First-principles data

Formula, Space group, System, Functional, Remark, Result, lab value
cobalt hexafluorozirconate, R-3, -, HISS, -, atomic volume 16.5 Å^3/atom, volume = 15.07 Å³/atom (diffraction)
WTiS2Se2, P-6m2, -, r2SCAN+D3(BJ), -, atomic volume 19.8 Å^3/atom, -
Pb2ZnSnTe4, P4mm, -, PET-OMat-S (machine-learned potential), -, heat of formation -0.28 eV/atom, -
InGa4N5 (indium gallium nitride), I-4, -, PET-OMAD-S (machine-learned potential), -, heat of formation -0.47 eV/atom, -
Zn5S3Te2, C2, "ε = +3% along [010], all other strain components zero", Stillinger-Weber (force field), -, lowest zone-centre optic mode frequency (negative when imaginary) 102.2 cm^-1, -
Ca2AuP, Fm-3m, -, r²SCAN, -, atomic volume 22.7 Å^3/atom, -
intermetallic Ti2W3, R-3m, (0001) in-plane biaxial strain of +1%, EAM (force field), -, lowest zone-centre optic mode frequency (negative when imaginary) 126.2 cm^-1, -
AuCoS2 (gold cobalt sulfide), R-3m, -, CAM-B3LYP, -, calculated lowest direct bandgap 5.238 eV, -
tin ditelluride, I4/mmm, -, SCAN+rVV10, -, DOS near EF (about ±0.2 eV) 0.568 states/eV per atom, -
Na2GaF5 (sodium gallium fluoride), P4/mmm, -, r2SCAN+SOC, doubtful, direction-averaged hole mass mh (harmonic mean) 3.085 m0, -
Bi3S3O2, I4/mmm, "ε_[100] = +1.5%, uniaxial", LDA, doubtful: the gap is so narrow that the bands may be crossed or inverted, calculated lowest direct bandgap 0.167 eV, -
V, Im-3m, "+1.5% uniaxial strain along [111], other dimensions held", BLYP, -, "DOS near EF (about ±0.2 eV) 1.961 states/eV per atom; avg. Fermi velocity vF 3.657 10⁵ m/s; orientationally averaged unscreened plasma frequency 7.826 eV; ħω_p,ab 7.813 eV; unscreened plasma frequency along c 7.850 eV; mean ρ0 × λ over crystal directions 3.552 10⁻¹⁶ Ω m²", "unstrained V (Im-3m): plasma energy = 5.2 eV, plasma energy = 5.29 eV (from infrared Drude fit, optical)"
Ba2V3O9 (barium vanadium oxide), P2_1, "ε_[001] = +1.5%, uniaxial", PBEsol, -, lowest zone-centre optic mode frequency (negative when imaginary) 51.45 cm^-1, -
WAlS4, Cmmm, -, PBEsol, -, lowest zone-centre optic mode frequency (negative when imaginary) -137.9 cm^-1, -
Sc2PC, R-3m, -, HSE06, -, atomic volume 15.5 Å^3/atom, -
Nb3Rh2Pt, P4/mmm, -, PBEsol, -, lowest zone-centre optic mode frequency (negative when imaginary) 80.40 cm^-1; ρph(300 K) in the ab plane 16.83 μΩ-cm; c-axis electron-phonon resistivity at 300 K 19.88 μΩ-cm; electron-phonon mass enhancement parameter λ 0.728; average distance an electron travels between collisions at 300 K 4.726 nm, -